Simulation summary

Within DFT (PBEsol), hexagonal zinc(II) selenide (ε_[1-100] = +1%, uniaxial) is found to have a volume per atom of 22.4 Å³ per atom. Measurements on unstrained ZnSe (P63mc) find a volume of 22.39 Å³/atom (diffraction).

AuInI2 (C2/m, No. 12) (ε_[100] = -1%, uniaxial) was studied in MACE-MPA-0 (machine-learned potential), where its volume per atom equals 42.1 Å³ per atom.